Simulation summary

At the DFT-HSE06 level, TiAl3-type InPd3 (+1% biaxial strain parallel to (110)) shows a cell volume per atom of 16.2 Å3/atom.
According to r2SCAN+SOC, PdTiZr in P4/nmm, no. 129 has a cell volume per atom of 18.0 Å3/atom.
Experimentally, CuInO2 (R-3m) has a volume of 13.60 Å³/atom (diffraction). According to HISS, delafossite copper indium oxide has a cell volume per atom of 13.5 Å3/atom.
At the MACE-MPA-0 (machine-learned potential) level, Ni3CuLa6 in Amm2, no. 38 shows a cell volume per atom of 26.0 Å3/atom.
According to DFT-PBEsol, TlO in I4/mmm, no. 139 has a cell volume per atom of 20.2 Å3/atom.
According to DFT-PBEsol, Au3AgZn4 in R-3m (at 20 GPa) has a cell volume per atom of 13.7 Å3/atom.
At the PET-MAD-S 1.6 (machine-learned potential) level, ZnRh2Nb in Fmmm, no. 69 (remark: doubtful: it relaxed to a cell whose proportions differ from the given one's by over 8%) shows a cell volume per atom of 14.7 Å3/atom.
In experiments on unstrained PbSe (Fm-3m), the volume is 28.71 Å³/atom (diffraction). At the GFN1-xTB (tight binding) level, rocksalt lead(II) selenide (+1% biaxial strain parallel to (110)) shows a cell volume per atom of 26.3 Å3/atom.
According to DFT-HSE06, HfLaN2I in P21/m, no. 11 (at 2 GPa) has a cell volume per atom of 22.7 Å3/atom.
At the DFT-r2SCAN level, RbCsAs2F8 in C2, no. 5 shows a cell volume per atom of 20.0 Å3/atom.
At the DFT-HSE06 level, CoNb2 in I4/mcm, no. 140 (+1.5% biaxial strain parallel to (110)) shows a cell volume per atom of 15.3 Å3/atom.
At the DFT (LDA) level, ScLuAs2O8 in I-4m2, no. 119 shows a cell volume per atom of 11.8 Å3/atom.